{"formula": "full-Heusler Co2FeGe", "xc": "r2SCAN meta-GGA", "maximum on-site magnetic moment [μB]": 3.12, "net magnetization [T]": 1.51, "modulus of the electron spin polarization P(E_F) [%]": 100, "experiment": "saturation moment per atom 1.525 μB (polycrystal, magnetometry)"}
{"formula": "AcPt2Si2", "sg": "P4/nmm, tetragonal", "case": "(1 1 2) surface", "xc": "PET-MAD, on structures that it relaxed and DFT didn't", "remark": "on (112), nearest to Pt", "activation energy for dissociative chemisorption of H2(g) (ML potential energies and geometries) [eV]": 0.14, "activation energy for H2* dissociation (ML potential energies and geometries) [eV]": 0.32, "transition-state energy for H2 dissociation (MLIP energies and geometries) [eV]": 0.14, "co-adsorption energy of neighbouring H2 fragments from a machine-learning interatomic potential at its own optimised geometries [eV]": -0.47}